[GGA-PBE] thortveitite-type indium germanate (space group C2/m): mean atomic volume = 14 Å³/atom; vs experimental value: volume = 12.73 Å³/atom (300 K, diffraction)
[PET-OMat-S (machine-learned potential)] B3 zinc oxide: mean atomic volume = 12 Å³/atom; vs experimental value: ZnO (P63mc): volume = 11.90 Å³/atom (293 K, diffraction)
[MACE-MPA-0+D3(BJ) (machine-learned potential)] CdSnO3 (cadmium metastannate) (space group C2/m): mean atomic volume = 14 Å³/atom
[DFT-LDA] Sc2Ge2Se5 (space group P-3m1): mean atomic volume = 22 Å³/atom
[GGA-PBEsol] TiNiGe2 (space group Pmn21): mean atomic volume = 14 Å³/atom
[MACE-MPA-0 (machine-learned potential)] FeCo2Ni2 (space group C2/m): mean atomic volume = 11 Å³/atom
[DFT-LDA] zinc blende SiGe: mean atomic volume = 21 Å³/atom
[PBE+D3(BJ)] W2SSe3 (space group C2/m): mean atomic volume = 19 Å³/atom
[GGA-PBEsol] Ni6PGa2 (space group P-62m): mean atomic volume = 11 Å³/atom
[PBE+D3(BJ)] Hf2ZrS6 (space group R-3): mean atomic volume = 22 Å³/atom
[GGA-PBEsol] KRbAgAlF6 (space group F-43m): mean atomic volume = 15 Å³/atom
[PET-OMAD-S (machine-learned potential)] B2 AgCd: mean atomic volume = 18 Å³/atom; vs experimental value: volume = 18.46 Å³/atom (diffraction)
[SevenNet-0 (machine-learned potential)] LiRh2As (space group Fm-3m): mean atomic volume = 13 Å³/atom
[MACE-MPA-0 (machine-learned potential)] Li4Mg4As3P (space group P-43m): mean atomic volume = 20 Å³/atom
[GFN1-xTB (tight binding)] Sn2Ge2CSi7 (space group Cm): mean atomic volume = 21 Å³/atom
[GGA-PBE] Mg3HgGe2Se8 (space group C2): mean atomic volume = 27 Å³/atom